Relaxed structures from a DFT study of Ba on Bi's site in Bi2Se3 (R-3m)

They can include metastable forms and reference structures, such as a clean host or a free molecule. Learned potentials proposed many of the starting structures, and made any amorphous part.

A periodic cell (BaBi19Se30, charge -1), relaxed in r2SCAN+rVV10:
50
Lattice="-10.3616 3.5894 0 -4.1447 -4.7858 -9.76 -6.217 -5.9823 9.76" pbc="T T T"
Bi -12.465 -2.409 -7.875
Bi -8.294 -2.353 -7.853
Se -14.512 -3.59 -6.298
Se -10.379 -3.518 -6.313
Se -6.196 -3.527 -6.32
Se -12.478 -0.041 -6.317
Se -16.578 -4.789 -3.492
Se -12.441 -4.787 -3.481
Se -14.532 -1.199 -3.469
Se -10.394 -1.213 -3.474
Se -6.216 -1.225 -3.465
Se -8.303 -4.771 -3.446
Bi -18.661 -5.992 -1.946
Bi -14.514 -5.984 -1.936
Bi -10.369 -5.976 -1.933
Bi -6.22 -5.978 -1.921
Bi -12.446 -2.39 -1.922
Bi -8.286 -2.387 -1.9
Bi -4.155 -2.4 -1.895
Bi -10.376 1.185 -1.937
Se -8.28 0.023 -0.055
Se -16.582 -7.202 -0.033
Se -12.444 -7.197 -0.034
Se -8.289 -7.171 -0.022
Se -14.538 -3.635 -0.033
Se -10.393 -3.589 -0.026
Se -6.279 -3.58 0.003
Se -12.39 0.014 -0.014
Se -4.135 0.023 -0.019
Bi -10.365 -8.385 1.878
Bi -16.632 -4.795 1.939
Bi -12.411 -4.783 1.937
Bi -8.305 -4.833 1.95
Bi -10.309 -1.243 1.94
Bi -2.081 -1.153 1.926
Bi -6.182 -1.143 1.922
Ba -14.504 -1.198 2.099
Se -10.4 -6.031 3.456
Se -14.518 -5.943 3.479
Se -8.204 -2.387 3.468
Se -6.522 -6.162 3.596
Se -12.105 -2.556 3.581
Se -4.123 -2.016 3.567
Se -14.503 -3.586 6.241
Se -8.344 -7.226 6.294
Se -10.329 -3.626 6.273
Se -6.216 -3.598 6.262
Bi -12.439 -4.779 7.802
Bi -8.297 -4.794 7.823
Se -16.549 -2.393 9.709

A periodic cell (BaBi19Se30, charge +1), relaxed in r2SCAN+rVV10:
50
Lattice="-10.3616 3.5894 0 -4.1447 -4.7858 -9.76 -6.217 -5.9823 9.76" pbc="T T T"
Bi -12.485 -2.419 -7.842
Bi -8.247 -2.397 -7.817
Se -10.369 -3.499 -6.292
Se -6.182 -3.533 -6.3
Se -12.44 0.007 -6.32
Se -14.528 -3.614 -6.248
Se -16.576 -4.788 -3.507
Se -12.393 -4.771 -3.505
Se -14.535 -1.184 -3.497
Se -10.365 -1.202 -3.5
Se -6.201 -1.193 -3.492
Se -8.287 -4.696 -3.437
Bi -18.667 -6.044 -2.033
Bi -14.464 -5.965 -1.983
Bi -12.458 -2.34 -1.985
Bi -6.228 -5.994 -1.902
Bi -10.337 -5.837 -1.875
Bi -8.264 -2.339 -1.908
Bi -10.374 1.166 -1.913
Bi -4.186 -2.454 -1.846
Se -12.429 -7.217 -0.08
Se -10.358 -3.725 -0.094
Se -14.51 -3.649 -0.082
Se -8.283 -7.143 -0.01
Se -16.632 -7.023 0.032
Se -12.405 -0.009 -0.027
Se -4.116 0.037 -0.006
Se -8.276 0.066 -0.027
Se -6.31 -3.576 0.05
Bi -10.343 -8.37 1.831
Bi -16.617 -4.908 1.841
Bi -12.428 -4.834 1.914
Bi -2.093 -1.148 1.928
Bi -10.341 -1.173 1.979
Bi -6.176 -1.132 1.957
Bi -8.321 -4.724 2.073
Ba -14.512 -1.239 2.093
Se -10.415 -6.051 3.458
Se -14.543 -5.955 3.461
Se -12.097 -2.592 3.549
Se -8.259 -2.29 3.511
Se -4.117 -2.032 3.572
Se -6.514 -5.7 4.082
Se -6.293 -4.058 5.816
Se -14.455 -3.631 6.245
Se -8.415 -7.308 6.329
Se -10.339 -3.667 6.268
Bi -8.342 -4.896 7.78
Bi -12.421 -4.837 7.779
Se -16.537 -2.41 9.699

A periodic cell (BaBi19Se30, charge +1), relaxed in r2SCAN+rVV10:
50
Lattice="-10.3616 3.5894 0 -4.1447 -4.7858 -9.76 -6.217 -5.9823 9.76" pbc="T T T"
Bi -12.497 -2.466 -7.87
Bi -8.272 -2.415 -7.847
Se -14.531 -3.61 -6.263
Se -6.175 -3.561 -6.301
Se -10.38 -3.53 -6.298
Se -12.513 -0.125 -6.294
Se -16.586 -4.808 -3.517
Se -12.431 -4.765 -3.475
Se -8.284 -4.759 -3.476
Se -14.502 -1.24 -3.467
Se -10.385 -1.219 -3.483
Se -6.176 -1.237 -3.479
Bi -8.303 -2.384 -1.951
Bi -18.657 -5.978 -1.913
Bi -14.509 -5.957 -1.937
Bi -10.345 -5.952 -1.946
Bi -6.247 -6.033 -1.948
Bi -4.223 -2.501 -1.853
Bi -12.461 -2.388 -1.884
Bi -10.287 1.17 -1.949
Se -12.431 -7.241 -0.066
Se -6.112 -3.506 -0.125
Se -8.325 0.036 -0.112
Se -4.107 0.002 -0.056
Se -16.578 -7.153 0.026
Se -8.259 -7.175 -0.009
Se -14.557 -3.618 0.007
Se -10.289 -3.628 0.043
Se -12.493 -0.062 0.09
Bi -10.387 -8.433 1.862
Bi -12.491 -4.774 1.9
Bi -10.367 -1.23 1.949
Bi -2.077 -1.207 1.908
Bi -6.164 -1.112 1.914
Bi -16.679 -4.963 1.963
Bi -8.47 -4.845 2.043
Ba -14.709 -1.286 2.289
Se -14.507 -5.997 3.484
Se -10.462 -6.019 3.475
Se -8.219 -2.394 3.452
Se -4.15 -2.017 3.547
Se -12.161 -2.583 3.565
Se -6.785 -6.332 3.992
Se -8.03 -7.038 5.901
Se -6.162 -3.537 6.24
Se -14.475 -3.622 6.277
Se -10.315 -3.583 6.267
Bi -12.375 -4.816 7.803
Bi -8.235 -4.693 7.762
Se -16.559 -2.384 9.711

A periodic cell (BaBi37Se57, charge -1), relaxed in r2SCAN+rVV10:
95
Lattice="-4.1447 9.5717 -9.76 -14.5063 3.5894 0 -4.1447 11.9646 9.76" pbc="T T T"
Bi -16.596 11.948 -7.851
Bi -12.447 11.942 -7.848
Bi -8.295 11.976 -7.845
Se -4.161 7.18 -6.289
Se -14.522 10.77 -6.278
Se -10.359 10.779 -6.285
Se -6.231 10.755 -6.289
Se -16.605 14.326 -6.28
Se -12.489 14.285 -6.27
Se -8.297 14.353 -6.263
Se -10.358 5.985 -3.498
Se -6.216 5.993 -3.48
Se -16.585 9.594 -3.468
Se -12.437 9.578 -3.484
Se -8.28 9.566 -3.479
Se -4.16 9.567 -3.458
Se -6.203 13.139 -3.481
Se -14.54 13.155 -3.465
Se -10.376 13.156 -3.505
Se -16.591 16.718 -3.46
Se -12.49 16.716 -3.463
Se -8.272 16.745 -3.528
Bi -12.435 4.786 -1.954
Bi -10.372 15.543 -1.955
Bi -12.434 19.122 -1.964
Bi -8.292 19.134 -1.969
Bi -8.285 4.78 -1.944
Bi -4.146 4.797 -1.919
Bi -14.511 8.392 -1.909
Bi -10.361 8.382 -1.938
Bi -6.215 8.377 -1.89
Bi -16.59 11.973 -1.888
Bi -12.428 11.974 -1.933
Bi -8.284 11.962 -1.923
Bi -18.65 15.542 -1.892
Bi -14.523 15.534 -1.88
Bi -6.213 15.548 -1.949
Bi -16.552 19.126 -1.916
Se -6.232 3.546 -0.031
Se -10.371 3.578 -0.018
Se -2.071 3.553 -0.027
Se -4.166 7.121 0.003
Se -12.435 7.167 -0.007
Se -8.315 7.155 0.001
Se -14.513 10.788 0.011
Se -10.391 10.766 -0.02
Se -6.274 10.782 0.002
Se -16.564 14.371 0.029
Se -12.389 14.364 -0.01
Se -8.292 14.385 -0.044
Se -18.65 17.955 0
Se -14.454 17.963 -0.003
Se -10.367 17.952 -0.03
Se -20.713 21.531 -0.023
Se -16.577 21.523 -0.022
Se -12.416 21.546 -0.035
Bi -14.519 5.948 1.909
Bi -10.389 5.952 1.928
Bi -12.437 9.555 1.924
Bi -10.322 13.148 1.917
Bi -12.446 16.732 1.921
Bi -8.31 16.76 1.901
Bi -10.374 20.331 1.901
Bi -18.654 20.358 1.922
Bi -14.491 20.353 1.911
Bi -6.28 5.956 1.965
Bi -8.328 9.52 1.967
Bi -16.539 9.554 1.964
Bi -14.47 13.122 1.967
Bi -6.199 13.209 1.958
Bi -16.589 16.798 1.964
Ba -4.156 9.563 2.147
Se -14.485 8.303 3.48
Se -10.433 8.344 3.492
Se -8.267 11.948 3.496
Se -12.355 11.955 3.481
Se -10.349 15.547 3.475
Se -14.505 15.558 3.502
Se -6.251 15.62 3.476
Se -12.429 19.144 3.473
Se -16.543 19.214 3.481
Se -6.547 8.169 3.6
Se -16.255 11.775 3.605
Se -18.646 15.929 3.599
Se -10.361 10.745 6.249
Se -6.194 10.755 6.229
Se -16.57 14.352 6.241
Se -12.427 14.355 6.249
Se -14.447 10.731 6.288
Se -8.283 14.352 6.253
Se -18.638 18.011 6.286
Bi -14.492 13.144 7.804
Bi -10.345 13.157 7.799
Bi -6.214 13.167 7.801
Se -4.139 11.94 9.726

A periodic cell (BaBi37Se57, charge +1), relaxed in r2SCAN+rVV10:
95
Lattice="-4.1447 9.5717 -9.76 -14.5063 3.5894 0 -4.1447 11.9646 9.76" pbc="T T T"
Bi -16.598 11.949 -7.854
Bi -12.473 11.862 -7.852
Bi -8.274 11.951 -7.815
Se -4.162 7.184 -6.289
Se -14.535 10.742 -6.273
Se -10.355 10.744 -6.293
Se -6.221 10.74 -6.277
Se -12.521 14.199 -6.268
Se -16.604 14.322 -6.277
Se -8.306 14.324 -6.27
Se -12.255 16.871 -3.793
Se -10.348 6.001 -3.507
Se -6.213 6.004 -3.462
Se -4.18 9.546 -3.463
Se -16.605 9.572 -3.47
Se -12.427 9.59 -3.478
Se -8.276 9.56 -3.471
Se -14.545 13.134 -3.452
Se -10.339 13.131 -3.489
Se -6.226 13.135 -3.498
Se -16.597 16.693 -3.462
Se -8.216 16.757 -3.534
Bi -12.431 4.794 -1.958
Bi -10.247 15.54 -1.971
Bi -6.157 15.559 -1.959
Bi -12.353 19.251 -1.988
Bi -8.302 4.811 -1.943
Bi -4.155 4.818 -1.894
Bi -14.5 8.405 -1.912
Bi -10.358 8.373 -1.939
Bi -6.229 8.375 -1.872
Bi -16.648 11.913 -1.89
Bi -8.262 11.941 -1.911
Bi -12.451 12.002 -1.95
Bi -18.722 15.527 -1.913
Bi -16.537 19.126 -1.931
Bi -8.254 19.164 -1.948
Bi -14.688 15.456 -1.814
Se -8.308 14.411 -0.085
Se -14.434 17.956 -0.062
Se -10.359 17.967 -0.07
Se -16.572 21.51 -0.051
Se -12.407 21.534 -0.079
Se -10.373 3.591 -0.007
Se -2.066 3.57 -0.011
Se -12.435 7.175 0.009
Se -8.313 7.166 0.035
Se -14.533 10.805 0.005
Se -6.202 10.765 0.049
Se -16.541 14.393 -0.032
Se -12.384 14.381 -0.037
Se -18.629 17.958 -0.035
Se -20.704 21.538 -0.042
Se -6.24 3.623 0.061
Se -4.161 7.208 0.068
Se -10.34 10.741 0.058
Bi -10.426 5.932 1.9
Bi -14.526 5.962 1.923
Bi -16.562 9.588 1.939
Bi -12.523 9.575 1.923
Bi -10.361 13.207 1.921
Bi -6.186 13.202 1.927
Bi -16.553 16.829 1.945
Bi -12.433 16.754 1.897
Bi -8.303 16.779 1.9
Bi -18.663 20.344 1.908
Bi -14.483 20.336 1.892
Bi -10.362 20.325 1.896
Bi -6.353 5.788 1.979
Bi -8.513 9.568 1.978
Bi -14.459 13.155 1.965
Ba -4.49 9.401 2.532
Se -14.516 8.319 3.494
Se -10.52 8.377 3.492
Se -12.38 11.99 3.482
Se -8.28 11.984 3.473
Se -14.493 15.588 3.485
Se -10.351 15.585 3.475
Se -6.251 15.615 3.457
Se -18.625 15.918 3.542
Se -12.422 19.149 3.459
Se -16.538 19.21 3.468
Se -16.29 11.832 3.564
Se -6.915 7.97 4.035
Se -10.339 10.823 6.235
Se -6.149 10.83 6.221
Se -16.558 14.372 6.229
Se -12.421 14.388 6.244
Se -14.43 10.748 6.258
Se -8.281 14.408 6.268
Se -18.621 18.033 6.269
Bi -14.479 13.15 7.782
Bi -10.353 13.169 7.766
Bi -6.185 13.238 7.807
Se -18.634 15.546 9.719

A periodic cell (BaBi19Se30, charge +1), relaxed in HSE06 with forces of up to 0.16 eV/Å left:
50
Lattice="-10.3616 3.5894 0 -4.1447 -4.7858 -9.76 -6.217 -5.9823 9.76" pbc="T T T"
Bi -12.504 -2.47 -7.878
Bi -8.263 -2.421 -7.858
Se -14.537 -3.608 -6.3
Se -6.167 -3.562 -6.344
Se -10.373 -3.531 -6.335
Se -12.508 -0.127 -6.328
Se -16.585 -4.807 -3.475
Se -12.432 -4.758 -3.428
Se -8.285 -4.774 -3.447
Se -14.504 -1.247 -3.427
Se -10.385 -1.218 -3.444
Se -6.192 -1.24 -3.446
Bi -18.666 -5.977 -1.897
Bi -10.345 -5.952 -1.935
Bi -6.25 -6.04 -1.929
Bi -14.507 -5.945 -1.922
Bi -12.476 -2.376 -1.865
Bi -8.311 -2.388 -1.945
Bi -10.264 1.175 -1.949
Bi -4.248 -2.511 -1.83
Se -12.429 -7.257 -0.076
Se -6.103 -3.506 -0.125
Se -8.334 0.043 -0.127
Se -4.109 0.002 -0.05
Se -8.258 -7.183 -0.016
Se -16.58 -7.148 0.034
Se -14.553 -3.611 0.012
Se -10.284 -3.636 0.055
Se -12.488 -0.053 0.088
Bi -10.382 -8.444 1.843
Bi -16.682 -4.983 1.95
Bi -12.495 -4.772 1.891
Bi -10.375 -1.233 1.942
Bi -2.082 -1.21 1.893
Bi -6.159 -1.104 1.915
Bi -8.495 -4.846 2.042
Ba -14.683 -1.276 2.27
Se -14.507 -6.004 3.446
Se -10.471 -6.017 3.445
Se -8.232 -2.397 3.416
Se -12.154 -2.593 3.542
Se -4.15 -2.008 3.522
Se -6.781 -6.335 3.979
Se -7.98 -7.002 5.87
Se -14.467 -3.624 6.311
Se -10.326 -3.573 6.3
Se -6.168 -3.534 6.274
Bi -12.376 -4.829 7.814
Bi -8.238 -4.68 7.763
Se -16.555 -2.38 9.714

A periodic cell (BaBi19Se30, charge -1), relaxed in HSE06:
50
Lattice="-10.3616 3.5894 0 -4.1447 -4.7858 -9.76 -6.217 -5.9823 9.76" pbc="T T T"
Bi -12.462 -2.411 -7.886
Bi -8.298 -2.356 -7.864
Se -14.511 -3.597 -6.325
Se -10.382 -3.52 -6.332
Se -6.2 -3.525 -6.339
Se -12.484 -0.051 -6.338
Se -16.582 -4.781 -3.47
Se -12.44 -4.778 -3.457
Se -10.394 -1.211 -3.451
Se -8.3 -4.76 -3.418
Se -14.528 -1.195 -3.44
Se -6.221 -1.224 -3.44
Bi -18.661 -5.992 -1.942
Bi -14.518 -5.973 -1.93
Bi -10.37 -5.97 -1.933
Bi -6.218 -5.975 -1.911
Bi -12.443 -2.385 -1.91
Bi -8.291 -2.381 -1.889
Bi -4.155 -2.397 -1.889
Bi -10.382 1.181 -1.926
Se -8.28 0.027 -0.061
Se -16.58 -7.203 -0.04
Se -12.444 -7.201 -0.041
Se -8.292 -7.172 -0.026
Se -14.537 -3.634 -0.028
Se -10.393 -3.592 -0.031
Se -6.279 -3.583 0.007
Se -12.39 0.017 -0.01
Se -4.134 0.026 -0.025
Bi -10.366 -8.388 1.874
Bi -16.637 -4.805 1.931
Bi -12.396 -4.789 1.93
Bi -8.309 -4.842 1.942
Bi -10.299 -1.253 1.933
Bi -6.18 -1.137 1.919
Bi -2.081 -1.147 1.922
Ba -14.499 -1.199 2.099
Se -10.402 -6.04 3.436
Se -14.515 -5.949 3.448
Se -8.197 -2.392 3.445
Se -4.125 -2.005 3.532
Se -6.536 -6.175 3.559
Se -12.088 -2.569 3.55
Se -8.348 -7.226 6.33
Se -14.506 -3.581 6.27
Se -10.328 -3.625 6.312
Se -6.21 -3.596 6.288
Bi -12.446 -4.777 7.812
Bi -8.3 -4.789 7.83
Se -16.547 -2.39 9.704

A periodic cell (BaBi19Se30, net moment 1 μB), relaxed in HSE06:
50
Lattice="-10.3616 3.5894 0 -4.1447 -4.7858 -9.76 -6.217 -5.9823 9.76" pbc="T T T"
Bi -12.475 -2.401 -7.885
Bi -8.302 -2.347 -7.868
Se -14.538 -3.583 -6.323
Se -10.397 -3.506 -6.328
Se -6.211 -3.505 -6.326
Se -12.491 -0.051 -6.334
Se -16.579 -4.777 -3.472
Se -12.443 -4.776 -3.465
Se -10.386 -1.221 -3.456
Se -6.201 -1.239 -3.456
Se -8.293 -4.774 -3.43
Se -14.522 -1.197 -3.439
Bi -18.655 -5.99 -1.953
Bi -14.514 -5.967 -1.93
Bi -10.369 -5.973 -1.943
Bi -6.211 -5.976 -1.898
Bi -12.435 -2.395 -1.907
Bi -8.28 -2.39 -1.905
Bi -4.15 -2.409 -1.889
Bi -10.377 1.174 -1.932
Se -8.284 0.026 -0.068
Se -16.597 -7.216 -0.05
Se -12.449 -7.213 -0.049
Se -8.298 -7.181 -0.028
Se -14.533 -3.642 -0.017
Se -10.374 -3.581 -0.026
Se -6.267 -3.574 0.01
Se -12.381 0.03 -0.001
Se -4.146 0.029 -0.029
Bi -10.368 -8.381 1.879
Bi -16.639 -4.804 1.937
Bi -12.391 -4.796 1.935
Bi -8.303 -4.842 1.94
Bi -10.306 -1.251 1.94
Bi -6.196 -1.125 1.927
Bi -2.094 -1.123 1.933
Ba -14.493 -1.197 2.123
Se -10.39 -6.038 3.447
Se -14.507 -5.945 3.451
Se -8.208 -2.396 3.453
Se -6.545 -6.187 3.571
Se -12.065 -2.589 3.57
Se -4.147 -1.976 3.552
Se -8.343 -7.233 6.31
Se -14.496 -3.592 6.26
Se -10.327 -3.626 6.295
Se -6.216 -3.589 6.271
Bi -12.439 -4.787 7.805
Bi -8.287 -4.794 7.817
Se -16.562 -2.394 9.701

A periodic cell (BaBi19Se30, charge +1), relaxed in DD-RSH-CAM:
50
Lattice="-10.3616 3.5894 0 -4.1447 -4.7858 -9.76 -6.217 -5.9823 9.76" pbc="T T T"
Bi -12.499 -2.465 -7.872
Bi -8.264 -2.419 -7.853
Se -14.534 -3.607 -6.286
Se -6.167 -3.562 -6.331
Se -10.371 -3.531 -6.32
Se -12.505 -0.119 -6.315
Se -16.587 -4.81 -3.49
Se -8.287 -4.774 -3.461
Se -10.385 -1.217 -3.458
Se -6.184 -1.241 -3.457
Se -12.434 -4.761 -3.444
Se -14.503 -1.243 -3.44
Bi -8.308 -2.387 -1.95
Bi -18.664 -5.978 -1.903
Bi -10.347 -5.953 -1.94
Bi -6.248 -6.036 -1.936
Bi -14.508 -5.949 -1.929
Bi -12.473 -2.38 -1.873
Bi -10.273 1.174 -1.949
Bi -4.234 -2.503 -1.839
Se -12.431 -7.252 -0.072
Se -6.102 -3.505 -0.128
Se -8.332 0.039 -0.121
Se -8.259 -7.181 -0.017
Se -16.578 -7.15 0.032
Se -14.553 -3.611 0.008
Se -4.111 0 -0.048
Se -10.286 -3.631 0.052
Se -12.492 -0.059 0.091
Bi -10.381 -8.44 1.85
Bi -12.49 -4.771 1.895
Bi -10.376 -1.233 1.949
Bi -2.081 -1.212 1.9
Bi -6.161 -1.107 1.919
Bi -16.679 -4.974 1.952
Bi -8.487 -4.845 2.041
Ba -14.689 -1.279 2.271
Se -8.231 -2.397 3.43
Se -14.505 -6 3.459
Se -10.464 -6.015 3.458
Se -4.151 -2.018 3.531
Se -12.163 -2.588 3.554
Se -6.781 -6.328 3.982
Se -7.99 -7.012 5.874
Se -14.474 -3.627 6.3
Se -10.325 -3.577 6.286
Se -6.171 -3.538 6.264
Bi -12.379 -4.826 7.81
Bi -8.241 -4.687 7.764
Se -16.556 -2.383 9.717

A periodic cell (BaBi19Se30, charge -1), relaxed in DD-RSH-CAM:
50
Lattice="-10.3616 3.5894 0 -4.1447 -4.7858 -9.76 -6.217 -5.9823 9.76" pbc="T T T"
Bi -12.463 -2.412 -7.877
Bi -8.292 -2.356 -7.857
Se -14.512 -3.594 -6.311
Se -10.378 -3.522 -6.326
Se -6.195 -3.529 -6.333
Se -12.479 -0.045 -6.33
Se -16.579 -4.784 -3.478
Se -12.441 -4.783 -3.468
Se -14.533 -1.195 -3.455
Se -10.394 -1.21 -3.461
Se -6.217 -1.22 -3.451
Se -8.304 -4.769 -3.433
Bi -18.664 -5.99 -1.944
Bi -14.516 -5.98 -1.933
Bi -10.372 -5.974 -1.93
Bi -6.222 -5.974 -1.917
Bi -12.448 -2.387 -1.919
Bi -8.289 -2.385 -1.897
Bi -4.157 -2.396 -1.892
Bi -10.378 1.188 -1.934
Se -8.28 0.022 -0.055
Se -16.582 -7.202 -0.033
Se -12.444 -7.197 -0.034
Se -8.289 -7.172 -0.022
Se -14.538 -3.635 -0.034
Se -10.393 -3.589 -0.026
Se -6.279 -3.58 0.004
Se -12.39 0.015 -0.014
Se -4.135 0.023 -0.019
Bi -10.362 -8.387 1.875
Bi -16.63 -4.799 1.936
Bi -12.409 -4.785 1.934
Bi -8.303 -4.837 1.947
Bi -10.307 -1.245 1.937
Bi -2.079 -1.155 1.924
Bi -6.18 -1.147 1.92
Ba -14.502 -1.201 2.095
Se -10.4 -6.035 3.443
Se -14.517 -5.948 3.465
Se -8.205 -2.391 3.455
Se -6.522 -6.167 3.583
Se -12.104 -2.559 3.568
Se -4.123 -2.02 3.553
Se -8.344 -7.222 6.307
Se -14.503 -3.583 6.254
Se -10.329 -3.622 6.286
Se -6.216 -3.595 6.276
Bi -12.441 -4.775 7.806
Bi -8.299 -4.79 7.826
Se -16.549 -2.393 9.709

A periodic cell (BaBi19Se30, net moment 1 μB), relaxed in DD-RSH-CAM:
50
Lattice="-10.3616 3.5894 0 -4.1447 -4.7858 -9.76 -6.217 -5.9823 9.76" pbc="T T T"
Bi -12.475 -2.402 -7.88
Bi -8.302 -2.347 -7.863
Se -14.537 -3.582 -6.308
Se -10.395 -3.506 -6.314
Se -6.211 -3.505 -6.313
Se -12.491 -0.049 -6.321
Se -16.578 -4.778 -3.485
Se -12.444 -4.776 -3.479
Se -14.523 -1.2 -3.453
Se -10.386 -1.222 -3.469
Se -6.201 -1.239 -3.469
Se -8.292 -4.777 -3.445
Bi -18.656 -5.99 -1.958
Bi -14.513 -5.968 -1.935
Bi -10.369 -5.973 -1.947
Bi -6.211 -5.976 -1.902
Bi -12.436 -2.395 -1.913
Bi -8.28 -2.39 -1.91
Bi -4.149 -2.409 -1.894
Bi -10.378 1.174 -1.936
Se -8.284 0.024 -0.066
Se -16.597 -7.215 -0.048
Se -12.449 -7.211 -0.047
Se -8.298 -7.182 -0.027
Se -14.533 -3.64 -0.019
Se -10.374 -3.581 -0.025
Se -6.265 -3.575 0.009
Se -12.385 0.028 -0.002
Se -4.146 0.028 -0.028
Bi -10.368 -8.38 1.884
Bi -16.636 -4.803 1.942
Bi -12.394 -4.794 1.939
Bi -8.301 -4.84 1.945
Bi -10.308 -1.248 1.945
Bi -6.196 -1.128 1.932
Bi -2.093 -1.125 1.938
Ba -14.492 -1.197 2.127
Se -10.39 -6.036 3.46
Se -14.507 -5.944 3.467
Se -8.21 -2.395 3.466
Se -6.537 -6.181 3.584
Se -12.073 -2.584 3.582
Se -4.146 -1.984 3.563
Se -14.498 -3.593 6.247
Se -8.342 -7.233 6.294
Se -10.328 -3.626 6.281
Se -6.216 -3.59 6.257
Bi -12.439 -4.786 7.8
Bi -8.288 -4.795 7.812
Se -16.562 -2.395 9.703
